First-principles data

formula & symmetry & system & method & result & lab value \\
\hline
ZnCdCuO3 & P4mm & - & r2SCAN+rVV10 & theoretical density 6.373 g/cc; ⟨d$_{NN}$⟩ 2.027 Å; cell length a 3.929 Å; c 9.769 Å; average nearest-neighbor distance at the 4-coordinate Cu site 1.983 Å & - \\
ordered LiTa$_{0.5}$Nb$_{0.5}$O$_{3}$ & R3 & +2% [0001] uniaxial strain & DFT (PBE) & harmonic mean of the directional hole effective masses 1.803 m0; energy relative to the unstrained structure 2.517 meV/atom; uniaxial tensile stress (negative in compression) 3.718 GPa & - \\
W$_{6}$PtAg & Pm-3 & - & LAK & density of electronic states g(E) within roughly 0.2 eV on either side of the Fermi level 0.795 states/eV per atom & - \\
tetragonal CeVO$_{4}$ & I4$_{1}$/amd & - & revPBE & theoretical band gap 0.00 eV & band gap = 1.8 eV (powder, diffuse reflectance) \\
cubic BaSnO$_{3}$ & Pm-3m & optimization started from an orthorhombic Pmmm cell & GW (G0W0 from PBE) & theoretical minimum direct band gap 2.542 eV & smallest direct gap = 3.57 eV (cubic perovskite, single crystal, 300 K, STEM-EELS) \\
ordered PtNiGe$_{0.5}$Si$_{1.5}$ & Pm & (001) in-plane biaxial strain of +1.6% & PBE+rVV10L & density of electronic states g(E) within roughly 0.2 eV on either side of the Fermi level 0.233 states/eV per atom & - \\
Bi2Te2Se & - & sheet, +0.75% biaxial strain in its plane & DFT-LDA & ⟨d$_{NN}$⟩ 3.016 Å; thickness d from the bottommost to the topmost atom 7.098 Å; smallest first-neighbour distance of selenium 3.049 Å; distance from Se to its farthest first-shell neighbor 3.049 Å & - \\
PdZnPb$_{8}$ & C222 & (010) in-plane biaxial strain of +1.6% & PET-OMAD-S (machine-learned potential) & energy relative to the unstrained structure 2.158 meV/atom; mean in-plane stress (negative in compression) 0.775 GPa & - \\
Ba$_{2}$YCu$_{3}$O$_{8}$ & P4/mmm & - & r2SCAN meta-GGA & atomic volume 12.3 Å³ per atom & - \\
NaEu$_{2}$AlP$_{2}$ & Ibam & - & PBE+U & atomic volume 26.0 Å³ per atom & - \\
Ba$_{2}$HgCuO$_{4}$ & P4/mmm & (100) in-plane biaxial strain of +2.4%, no out-of-plane cell relaxation & DFT (PBEsol) & density of electronic states g(E) within roughly 0.2 eV on either side of the Fermi level 0.092 states/eV per atom; mean in-plane stress (negative in compression) 3.471 GPa & - \\
HfSiO$_{4}$ & F-43m & - & DFT (PBE) & atomic volume 23.8 Å³ per atom & HfSiO4 (I41/amd): volume = 10.73 Å³/atom (diffraction) \\
WN & P6$_{3}$/mmc & (0001) in-plane biaxial strain of +3%, no out-of-plane cell relaxation & r2SCAN meta-GGA & density of electronic states g(E) within roughly 0.2 eV on either side of the Fermi level 0.319 states/eV per atom; energy relative to the unstrained structure 49.90 meV/atom; mean in-plane stress (negative in compression) 24.89 GPa & - \\
LiCuZr$_{4}$Sb$_{6}$ & I-42m & -2% [110] uniaxial strain & PET-OMat-S (machine-learned potential) & atomic volume 22.5 Å³ per atom & - \\
rhombohedral Sb & R-3m & - & DFT (PBE) & cell length a 4.377 Å; c 11.49 Å; theoretical density 6.363 g/cc; ⟨d$_{NN}$⟩ 2.954 Å & a = 4.308 Å (rhombohedral, hexagonal axes), density = 6.62 g/cm³ (trigonal, 293 K) \\
Ta$_{3}$CN$_{2}$ & R32 & - & MACE-MPA-0 (machine-learned potential) & atomic volume 11.2 Å³ per atom & - \\